Calculated properties

Within DFT (r2SCAN), RuPtGa<sub>2</sub> (Fm-3m) is found to have an atomic volume of 14.0 A^3/atom.

KIrIn<sub>2</sub> (Cmcm) was studied in DFT (r2SCAN), where its atomic volume equals 26.7 A^3/atom.

Within r²SCAN+rVV10, Ag<sub>2</sub>HgBr<sub>4</sub> (Fd-3m) is found to have an atomic volume of 28.3 A^3/atom.

WOBr<sub>4</sub> (I4) was studied in r²SCAN+rVV10, where its atomic volume equals 26.2 A^3/atom.

Within DFT (r2SCAN), CsTaO<sub>3</sub> (R3m) is found to have an atomic volume of 14.8 A^3/atom.

Within r²SCAN+rVV10, K<sub>2</sub>PdBr<sub>2</sub>Cl<sub>2</sub> (C2) is found to have an atomic volume of 29.8 A^3/atom.

V<sub>2</sub>O<sub>5</sub> (C2/m) was studied in DFT (r2SCAN), where its atomic volume equals 13.3 A^3/atom. In the lab, V2O5 (Pmmn) shows a volume of 12.65 Å³/atom (diffraction).

NiMnO(AsO<sub>4</sub>) (C2/c) was studied in r²SCAN+U, where its atomic volume equals 11.6 A^3/atom.